DFT results

Ti₄Ni₄GeSi₃ (space group Pm); PET-OMat-S (machine-learned potential); V/N: 13 Å³ per atom
HfZr4N5 (space group I4/mmm), +1.5% biaxial strain in the (110) plane; PET-OMat-S (machine-learned potential); V/N: 12 Å³ per atom
Sb5Ga3As8 (space group Pmm2); r²SCAN; volumetric mass density: 5.295 g/cm3; mean nearest-neighbour (NN) spacing: 2.564 Å; cell parameter a: 4.019 Å; lattice parameter b: 8.219 Å; unit cell dimension c: 13.45 Å; mean distance d_avg of the 4 nearest atoms from the Sb site: 2.802 Å
MnIr₂Zn (space group Fm3̄m); r²SCAN (remark: not the ground state); electronic density of states near the Fermi level (within about 0.2 eV): 0.726 states/eV per atom; mean carrier speed at the Fermi energy: 3.216 10⁵ m/s; spin polarisation near the Fermi level: 78.67 %; largest local magnetic moment (spin contribution): 3.344 μ_B
CaAg₂GeS₃Se (space group P2₁), with the lattice vectors of SrAg₂GeS₃Se; HSE; mean nearest-neighbour (NN) spacing: 2.388 Å; mean distance d_avg of the 8 nearest atoms from the Ca site: 3.188 Å
FeTeBr (space group R3m); r2SCAN+rVV10 (remark: not the ground state; doubtful: it relaxed to a cell whose proportions differ from the given one's by over 8%); formation energy from the elements: -0.4 eV atom⁻¹
Sr₃Fe₂O₄Cl₂ (space group I4/mmm); r2SCAN+rVV10; V/N: 16 Å³ per atom
ordered Sr₀.₂₅Ca₀.₇₅Mg (space group P4/mmm); GGA-PBEsol; electronic density of states near the Fermi level (within about 0.2 eV): 0.883 states/eV per atom; polycrystalline shear modulus in the Voigt-Reuss-Hill approximation: 14.58 GPa; Young's modulus (Voigt–Reuss–Hill average): 36.56 GPa; elastic stiffness coefficient c11: 52.44 GPa; elastic stiffness coefficient c12: 2.25 GPa; elastic stiffness coefficient c13: 19.91 GPa
NbTiMoS₆ (space group P3m1), ε_biax = +2% in the (0001) plane; r2SCAN+D3(BJ); cell parameter a: 3.342 Å; unit cell dimension c: 17.94 Å; volumetric mass density: 4.108 g/cm3; mean nearest-neighbour (NN) spacing: 2.451 Å; shortest Ti–X distance (X in the first shell): 2.438 Å; maximum first-shell Ti–neighbour separation r_max: 2.438 Å
UMn₂Ge₂ (space group I4/mmm), (001) in-plane biaxial strain of +3.6%, no out-of-plane cell relaxation; HSE; calculated bandgap energy: 0.0 eV [experiment: unstrained UMn2Ge2 (ThCr2Si2 type, I4/mmm): band gap = 0 eV (a metal, no gap)]
TiSi₂O₆ (space group C2), +3.6% strain along [010], no Poisson relaxation; rSCAN (remark: doubtful); conduction-band effective mass: 5.29 m_0
Fe₁₄AlSn (space group Cmmm), (010) in-plane biaxial strain of +2%, no out-of-plane cell relaxation; GGA-PBEsol; electronic density of states near the Fermi level (within about 0.4 eV): 0.926 states/eV per atom; spin polarisation near the Fermi level: -9.06 %; largest local magnetic moment (spin contribution): 2.436 μ_B; ΔE vs. the undeformed cell: 10.97 meV/atom; average in-plane stress (tensile positive): 7.585 GPa
Pd₅Ag₂Te (space group I4mm), +2.4% strain along [001], no Poisson relaxation; GGA-PBEsol; calculated bandgap energy: 0.0 eV
cobalt phosphoselenide (space group P2₁/c), (100) in-plane biaxial strain of +2.4%, no out-of-plane cell relaxation; HSEsol; calculated bandgap energy: 0.8 eV
HgPb₄SSe₄ (space group R3m); r²SCAN; V/N: 36 Å³ per atom
Sc5Hf3O8 (space group R-3m); HSE; electronic density of states near the Fermi level (within about 0.4 eV): 0.323 states/eV per atom
TiMoS2Te2 (space group P-6m2); SCAN; electronic density of states near the Fermi level (within about 0.2 eV): 0.570 states/eV per atom
1T-platinum disulfide; optB88-vdW; polycrystalline shear modulus in the Voigt-Reuss-Hill approximation: 33.34 GPa; Young's modulus (Voigt–Reuss–Hill average): 81.50 GPa; elastic stiffness coefficient c11: 191.8 GPa; elastic stiffness coefficient c12: 59.11 GPa; elastic stiffness coefficient c13: 27.60 GPa
FeCo₄Pt₆Zn (space group Pmm2); HSE (remark: doubtful: the cell isn't fully relaxed); electronic density of states near the Fermi level (within about 0.4 eV): 0.252 states/eV per atom; spin polarisation near the Fermi level: -22.78 %; largest local magnetic moment (spin contribution): 3.681 μ_B
Ti5In4Ga (space group P4/mmm), -3% uniaxial strain along [110]; r²SCAN; electronic density of states near the Fermi level (within about 0.2 eV): 0.710 states/eV per atom; ΔE vs. the undeformed cell: 6.315 meV/atom; longitudinal stress in uniaxial tension (+) or compression (−): -3.472 GPa
Ca₂CrSbO₆ (space group C2/m), 120° spin-spiral state; HSE; largest local magnetic moment (spin contribution): 2.824 μ_B; energy relative to the ferromagnetically initialized state: 3.661 meV per Cr atom [experiment: Ca2CrSbO6 (P21/c): ordered moment = 2.6 μB (for Cr, low-temperature neutron powder diffraction)]
InBPSb (space group P4̄m2); PET-MAD-S 1.6 (machine-learned potential); lowest zone-center optical phonon frequency (negative if imaginary): 17.79 1/cm
Pb₂CdSnS₄ (space group R3̄m), with the lattice vectors of Pb₂CdSnSe₄; r²SCAN; elastic stiffness coefficient c11: 4.58 GPa; elastic stiffness coefficient c12: 87.54 GPa; elastic stiffness coefficient c13: 22.76 GPa; elastic stiffness coefficient c33: 69.68 GPa; elastic stiffness coefficient c44: -43.28 GPa
LuNi₅ (space group P6/mmm); HSE (remark: doubtful); V/N: 13 Å³ per atom [experiment: volume = 13.39 Å³/atom (diffraction)]